First-principles data

r²SCAN+rVV10+SOC gives the (110) surface of orthorhombic PtCaAs (space group Pmc2₁) (3.9-Å-thick slab) a computed minimum direct band gap of 0.721 eV.
DFT-r2SCAN gives the (100) surface of In4AlP5 (space group I-4m2) (6.1 Å film) a computed minimum direct band gap of 1.091 eV. In experiments on Al0.2In0.8P (P63mc), the band gap is 1.8 eV (nanostructure, 300 K, broad cathodoluminescence peak assigned to the shell).